* KMnS₂ (0 0 1) (C2/c, monoclinic), slab thickness = 4.9 Å: revPBE ionization potential 3.6 eV
* zinc-blende GaBi (F-43m), (110) surface, 11.2 Å film: PBEsol E_vac − EF 4.1 eV
* BiSbS3, neutral Sb vacancy in a sheet, 20-atom cell, from the pure elements: r2SCAN E_form 3.1 eV
* Cu₂NCl (1 0 0) (C2, monoclinic), slab thickness = 4.7 Å: PBEsol average nearest-neighbour interatomic distance 1.955 Å, slab thickness d between the centres of the outermost atoms 4.546 Å, minimum atomic pair distance r_min 1.846 Å
* YInV₂O₈ (I4̄, tetragonal): PBE+U atomic volume 12 Å3/atom
* MnGa2S4, Fe substituting for Mn in a sheet, 1 in 4: PBE (remark: doubtful) E_vac − EF 5.7 eV
* GaAlO₃ (R3c, rhombohedral), germanium replacing gallium (GeGa), sublattice concentration 1/8: PBE+D3 calculated maximum bandgap in the neighbourhood of the Fermi energy 2.994 eV, calculated gap between the highest occupied and lowest unoccupied levels 0.000 eV [measured: GaAlO3 (alloy, R-3c): band gap 6.45 eV (film, XPS energy-loss onset)]
* Nb₂W₂S₆TeSe (Pm, monoclinic): vdW-DF-cx (remark: doubtful) electronic density of states near the Fermi level (within about 0.4 eV) 0.443 states/eV per atom